Simulation summary

orthorhombic Al₂GaCo (space group Cmcm), under biaxial strain of -3% in the (010) plane; r2SCAN+rVV10; calculated band gap Eg: 0.00 eV
Zr4ZnCdS (space group P-1); MACE-MPA-0 (machine-learned potential) (remark: without LO-TO splitting); highest optical phonon frequency at Γ: 373 cm^-1
C6H10N22O4 (space group P-1); r2SCAN+D3(BJ); unit-cell edge length a: 6.345 angstrom; c-axis lattice parameter: 8.422 angstrom; density ρ: 1.815 g cm⁻³; ⟨dNN⟩: 1.194 angstrom; shortest C–neighbor distance in the first coordination shell: 1.302 angstrom; largest C–ligand distance in the first coordination shell: 1.432 angstrom [experiment: a = 6.389, b = 8.242, c = 8.439 Å (single crystal, 173 K, single-crystal X-ray diffraction, on the paper's own axes)]
hexagonal HBr (space group P6₃/mmc); LDA; volume: 16.5 Å³/atom [experiment: HBr (Cmc21): volume 23.36 Å³/atom (diffraction)]
orthorhombic Al₈P₅As₃ (space group Amm2), in the unit cell of Al₈P₅Sb₃; mTASK; hole conductivity effective mass (directional harmonic mean): 0.364 m_0
SnTe (space group P63/mmc), started as NiAs type; r²SCAN; reflectance (589 nm): 61.00 %; index of refraction at 589 nm: 5.343; extinction coefficient at 589 nm: 3.817; index of refraction at 193 nm: 0.642; extinction coefficient at 193 nm: 2.071 [experiment: SnTe (Fm-3m): refractive index 6.5]
monoclinic C₄Se₆ (space group P2₁/c); LDA; hole conductivity effective mass (directional harmonic mean): 1.388 m_0
triclinic GaCuCl₃Br (space group P1); r²SCAN; Debye temperature (elastic): 163.9 K
trigonal CdPbS₂ (space group P3m1), 2 GPa; HSE06@PBE; calculated band gap Eg: 1.68 eV
orthorhombic Ni₃Fe₄Mn (space group Pmm2); GGA-PBEsol (remark: doubtful); unit-cell edge length a: 2.446 angstrom; lattice parameter b: 8.024 angstrom; c-axis lattice parameter: 4.327 angstrom; density ρ: 8.887 g cm⁻³; ⟨dNN⟩: 2.407 angstrom
monoclinic Y₂C₃N₆ (space group C2/m); HSE; shortest Y–neighbor distance in the first coordination shell: 2.335 angstrom; largest Y–ligand distance in the first coordination shell: 2.509 angstrom
Mg2FePN4 (space group Fmm2); vdW-DF-C09; density of states N(E) averaged over approximately EF ± 0.4 eV: 0.305 states/eV per atom; max. atomic spin moment ms: 3.538 μ_B